Computed values

HSE06 predicts that ruthenium dinitride (space group Pnnm) (at a pressure of 9 GPa) has a computed bandgap energy of 0.0 eV. r2SCAN+D3(BJ) gives Ca3Cd2Se4Te (space group Cm) (remark: doubtful: it includes the strain energy of another functional's geometry) a ΔEf of -1.6 eV per atom. PET-OMAD-S (machine-learned potential) predicts that Ca3PdAs4 (space group Immm) has a minimum optical phonon frequency ω_min at the Γ point (imaginary modes negative) of 21.95 cm^-1. In experiments on unstrained CdGeAs2 (I-42d), the band gap is 0.53 eV. HSE06 gives chalcopyrite cadmium germanium diarsenide (space group I-42d) (sheared by +1.2% between the [001] and [110] axes) a computed bandgap energy of 0.5 eV. In experiments on YTiSi (P4/nmm), a = 4.029 Å (powder X-ray diffraction). r2SCAN predicts that YTiSi (space group P4/nmm) has a crystallographic density Dx of 4.430 g/cm3, an average nearest-neighbor distance of 2.789 Å, a lattice parameter along the a axis of 4.043 Å, a lattice constant c of 7.560 Å and a mean Ti-site bond distance (CN = 4) of 2.697 Å. PET-OMat-S (machine-learned potential) predicts that Ge₃Pd₅Pt (space group Amm2) has a polycrystalline shear modulus in the Voigt-Reuss-Hill approximation of 36.32 GPa, a polycrystalline Young's modulus (Hill) of 100.9 GPa, a highest Γ-point phonon frequency of the simulation cell of 230.4 cm^-1, a mixing energy relative to Pt₂Ge and Pd₂Ge in the P-62m structure of -17.70 meV/atom, a VRH Poisson's ratio of 0.389 and a longitudinal wave velocity of the polycrystalline aggregate of 4.220 km s⁻¹. HSE03+SOC gives AgGaPd₂ (space group I4/mmm) a computed bandgap energy of 0.0 eV. HSE06 predicts that Ni₃Se₄V (space group P-43m) (remark: doubtful: the run may have ended in a false, metastable or unconverged electronic or spin state) has a minimum optical phonon frequency ω_min at the Γ point (imaginary modes negative) of -525.9 cm^-1.